Calculated properties

crystal & space group & system & observed & functional & remark & result \\
\hline
Ni5Ca & P6/mmm & on the lattice of CaZn5 & - & LAK & - & magnetic moment per atom 0.54 μB per atom \\
AlCuAg2 & C2/c & - & - & r2SCAN & - & electronic DOS in a window of about ±0.4 eV centered on the Fermi energy 0.258 states/eV per atom \\
Na6NBi & P-6m2 & - & - & PET-MAD-S 1.6 (machine-learned potential) & - & volume 23.8 Å³ per atom \\
CdI2-type SnSe2 & - & -1.5% uniaxial strain along [1-100] & - & PBE+D3(BJ) & without LO-TO splitting & maximum zone-center phonon frequency (no LO-TO splitting) 244 cm^-1 \\
MgF2 & Imma & started as Imma & MgF2 (P42/mnm): volume = 10.73 Å³/atom (diffraction) & PBE & - & volume 18.8 Å³ per atom \\
GaSb & Immm & - & - & LDA & - & electronic DOS in a window of about ±0.2 eV centered on the Fermi energy 0.384 states/eV per atom; average Fermi velocity 12.32 10⁵ m/s; relative energy vs. the wurtzite polymorph 137.2 meV atom⁻¹ \\
rock-salt RbF & - & -2% biaxial strain in the (110) plane & - & PBE+D4 & - & electron effective mass 0.47 m_e \\
ScBi2InO6 & R-3 & - & - & PBEsol & - & electron effective mass 0.54 m_e \\
ordered Cd0.5Zn0.5S & R3m & on the lattice of CdZnSe2 & - & Stillinger-Weber (force field) & without LO-TO splitting & maximum zone-center phonon frequency (no LO-TO splitting) 393 cm^-1 \\
ZrSn5N8 & F-43m & - & - & PBEsol & doubtful & hole effective mass (harmonic mean over directions) 0.895 m_e \\
SnCdSi2O7 & C2 & +0.75% biaxial strain in the (001) plane & - & PBE0@PBE & - & computed VBM–CBM gap 4.99 eV \\
R8 Ge & - & - & - & LDA & - & electronic DOS in a window of about ±0.2 eV centered on the Fermi energy 0.124 states/eV per atom; total energy with respect to the P63/mmc structure 108.0 meV atom⁻¹ \\
HSnPO3 & - & two-dimensional structure, +2.25% uniaxial strain in its plane, at right angles to a shortest lattice vector, other dimensions held & - & r2SCAN & - & hole effective mass (harmonic mean over directions) 1.946 m_e; ΔE vs. the undeformed cell 0.065 meV atom⁻¹; in-plane uniaxial stress (+ tensile, − compressive) 0.294 N/m \\
HfO2 & Pca21 & - & HfO2 (monoclinic, P21/c): smallest direct gap = 5.61 eV (powder, 300 K, diffuse reflectance) & LDA (VWN) & - & computed Eg^dir 4.499 eV \\
rock-salt HgTe & - & started as rocksalt & HgTe (F-43m): band gap = 0 eV (a semimetal, at an unstated temperature) & optB88-vdW & - & computed VBM–CBM gap 0.00 eV \\
PtAsF & - & two-dimensional structure, +3% uniaxial strain in its plane, at right angles to a shortest lattice vector & - & r2SCAN & without LO-TO splitting & maximum zone-center phonon frequency (no LO-TO splitting) 344 cm^-1 \\
ZrO2 & P42/nmc & +2.4% biaxial strain in the (001) plane, other dimensions held & - & PBEsol & - & ΔE vs. the undeformed cell 21.64 meV atom⁻¹; mean in-plane stress (negative in compression) 12.90 GPa \\
Mn3CoFe3 & Cm & -0.5% biaxial strain in the (100) plane & - & PBEsol & doubtful & volume 10.0 Å³ per atom \\
SnNb3 & P63/mmc & - & - & r2SCAN & - & electronic DOS in a window of about ±0.2 eV centered on the Fermi energy 1.107 states/eV per atom \\
HfZrPb2O6 & P4/mmm & - & - & PBE & - & ρ 8.900 g/cm³; mean nearest-neighbour distance 2.257 Å; lattice parameter a 5.905 Å; cell parameter along the c axis 4.174 Å; average distance from the Hf site to its 6 nearest neighbors 2.083 Å \\
Al2YTiO6 & P-3m1 & - & - & PW91 & - & magnetic moment per atom 0.10 μB per atom \\
FeCu & R-3m & - & FeCu (alloy, Fm-3m): formation enthalpy = 25.99 kJ/mol, or 0.1347 eV/atom (DSC heat of decomposition into Fe and Cu) & PBEsol & - & heat of formation 0.16 eV per atom \\
ThSi & P63/mmc & -3% uniaxial strain along [0001] & - & PET-OMat-S (machine-learned potential) & - & lowest zone-centre optic mode frequency (negative when imaginary) 52.05 cm^-1 \\
GaI3O9 & P63 & - & - & LDA & doubtful: it relaxed to a cell whose proportions differ from the given one's by over 8% & heat of formation -0.65 eV per atom \\
Sr2HfTiO6 & Pmm2 & +1% uniaxial strain along [010] & - & PBE & - & electron effective mass 1.54 m_e \\
MgCr3Ni4O12 & Im-3 & - & - & r2SCAN & - & computed lowest unoccupied minus highest occupied band energy on the Brillouin-zone sampling grid (can exceed the band gap, 0 if smaller than 0.1 eV) 0.00 eV \\
WTa3C4 & P-1 & C2/m order with 42% unlike pairs & - & MACE-MPA-0 (machine-learned potential) & - & energy per atom referenced to the C2/m-ordered phase with 46% unlike pairs 2.230 meV atom⁻¹ \\
MgCaNH & I41md & - & - & PET-OMAD-S+D3(BJ) (machine-learned potential) & without LO-TO splitting & maximum zone-center phonon frequency (no LO-TO splitting) 1091 cm^-1 \\
ε-NbN & P63/mmc & started as P63/mmc & NbN (Fm-3m): volume = 10.52 Å³/atom (diffraction) & PET-OMat-S (machine-learned potential) & - & volume 11.1 Å³ per atom \\
α-YbH2 & - & +1% uniaxial strain along [100] & - & HSE06 & 4f levels left out & computed VBM–CBM gap 3.90 eV \\
PbTiO2Te & I4mm & - & - & r2SCAN & - & volume 17.8 Å³ per atom \\
Al4CuNi & P4/mmm & - & - & PBE & - & electronic DOS in a window of about ±0.2 eV centered on the Fermi energy 0.344 states/eV per atom \\